## NiGaSi2O6 (R3, No. 146), ordered R3 structure with 23% unlike-atom pairs
r²SCAN results
largest spin moment on one atom: 1.629 μB

## NiAgB2Br8 (P-3m1, No. 164)
MGGAC results
remark: doubtful: the average over energy may be far from the value at the Fermi level itself, and can even change the other way
density of states within about 0.4 eV of the Fermi level: 0.237 states/eV per atom

## CsNa2Sb (Fm-3m, No. 225)
OFR2 results
mean electron effective mass: 0.30 electron masses

## SiGe (P6_3mc, No. 186)
PET-OMat-S (machine-learned potential) results
elastic constant C44: 47.77 GPa
Poisson's ratio (Hill average): 0.204
Vickers hardness (empirical estimate): 8.110 GPa
longitudinal speed of sound in a polycrystal: 6.159 km/s
transverse speed of sound in a polycrystal: 3.755 km/s
elastic Debye temperature: 441.0 K

## Cu3AsS4 (Fmm2)
PET-OMat-S (machine-learned potential) results
volume: 18.6 Å³ per atom
measured: Cu3AsS4 (Pmn21): volume 18.46 Å³/atom (diffraction)

## ScAgV2O7 (C2, No. 5)
PET-OMat-S+D3(BJ) (machine-learned potential) results
volume: 14.0 Å³ per atom

## Ti2MoPt (P4/mmm)
WC results
density of states within about 0.2 eV of the Fermi level: 0.713 states/eV per atom

## CaCd2P2 (P-3m1, No. 164)
HSE06@PBE results
calculated smallest direct gap: 1.665 eV
measured: band gap 1.58 eV (powder, photoluminescence)

## RuPt2PdSi4 (Pm, No. 6)
DFT-LDA results
volume: 14.3 Å³ per atom

## AgPtB (P-3m1, No. 164), [11-20] axis strained uniaxially by -2%
GGA-PBEsol results
energy relative to the unstrained cell: 0.486 meV/atom
uniaxial stress, positive in tension: -0.842 GPa

## PtVMoS6 (Cm, No. 8), at a pressure of 1 GPa
rev-vdW-DF2 results
volume: 17.1 Å³ per atom

## NbRuFeIn (F-43m, No. 216)
GGA-PBEsol results
elastic constant C44: 102.3 GPa
Poisson's ratio (Hill average): 0.310
longitudinal speed of sound in a polycrystal: 5.865 km/s
transverse speed of sound in a polycrystal: 3.076 km/s
elastic Debye temperature: 416.6 K

## Cr8Co (I4/mmm, No. 139), [100] axis strained uniaxially by -2.4%
r²SCAN results
net magnetic moment: 0.36 μB per atom

## Ag2Te2O7 (Imma), +1.5% biaxial strain in the (001) plane
r²SCAN results
lattice constant a: 7.400 Å
lattice constant b: 10.37 Å
lattice constant c: 7.451 Å
density: 6.771 g/cm³
mean distance to the nearest neighbour: 1.997 Å
shortest distance from Ag to its first shell of neighbours: 2.237 Å
measured: Ag2Te2O7 (Imma): a = 7.266, b = 10.143, c = 7.602 Å (on the paper's own axes)

## Sc3Pb7 (Cmmm, No. 65)
GGA-PBEsol results
lowest optical phonon at the zone centre (negative if imaginary): 25.89 cm⁻¹

## Lu5Ru4In (P4/mmm, No. 123)
HSE results
formation energy: -0.59 eV per atom